Computed values

Task: estimate the r2SCAN, from the optical spectrum result for trigonal TlGaSe in P-3m1, #164.
Answer: plasma frequency of the Drude term 2.93 eV

Task: estimate the HSE06 hybrid DFT result for SrHgAs2O7 in P-1.
Answer: calculated VBM–CBM gap 3.20 eV

Task: estimate the DFT (PBEsol) result for Nd2Ti2O7 in P21 (remark: 4f levels left out).
Answer: calculated VBM–CBM gap 2.93 eV

Task: estimate the r2SCAN meta-GGA result for YPd2Ga in Fm-3m.
Answer: bandwidth of hyperbolic dispersion 0.00 eV, chroma √(a*² + b*²) 37, CIE L* 76, colour coordinate a* 5, b* color value (+ yellow, − blue) 36 and minimum plasma energy over polarizations 5.89 eV

Task: estimate the r2SCAN meta-GGA result for tetragonal AuGa4 in I4/mmm, #139.
Answer: volume per atom 19.2 A^3/atom

Task: estimate the r2SCAN+rVV10 result for beta-indium(III) selenide in R-3m, #166 (remark: without LO-TO splitting).
Answer: highest phonon wavenumber at q = 0 (without LO–TO splitting) 208 cm^-1
In the lab, In2Se3 (3-layer polytype, R3m) shows a highest zone-centre phonon of 250 cm⁻¹ (295 K, micro-Raman).

Q: What does r2SCAN meta-GGA give for Ba3GeO in R-3c?
A: The formation energy per atom is -1.51 eV per atom.

Q: What does r2SCAN, of the electrons alone, at long wavelengths give for tetragonal Tb2Mg3Si3O12 in I4_1/acd, #142?
A: The real part of the refractive index is 1.786 and the linear birefringence is 0.021.

Q: What does r2SCAN+rVV10 give for monoclinic BiS2 (bismuth disulfide) in C2/m, #12?
A: The magnetic moment per atom is 0.00 Bohr magnetons per atom.

Task: estimate the r2SCAN meta-GGA result for trigonal BaZnO2 (barium zincate) in P3_121, #152.
Answer: density 5.80 g/cm^3, decomposition energy (negative if stable) -11 meV per atom and cohesive energy (E_coh) 4.56 eV per atom

Q: What does HSE06 hybrid DFT give for rhombohedral Sr2AlSbO6 in R3, #146?
A: The magnetic moment per atom is 0.00 Bohr magnetons per atom.

Q: What does r2SCAN+rVV10 give for double perovskite Cs2BiCuCl6 in Fm-3m?
A: The formation energy per atom is -1.63 eV per atom.

Task: estimate the DFT (PBEsol) result for cubic YPd2Cd in Fm-3m, #225.
Answer: magnetic moment per atom 0.00 Bohr magnetons per atom

Q: What does HSE06 hybrid DFT give for BaCO3 in Pmmn?
A: The calculated minimum direct energy gap is 6.55 eV.

Task: estimate the isotropic Eliashberg theory in r2SCAN result for orthorhombic Sc4CS2 in Cmmm, #65.
Answer: superconducting critical temperature T_c (isotropic Migdal–Eliashberg, r2SCAN) 0.0 K

Q: What does vdW-DF3-opt2 give for orthorhombic YSe2S in Cmcm, #63?
A: The volume per atom is 21.8 A^3/atom.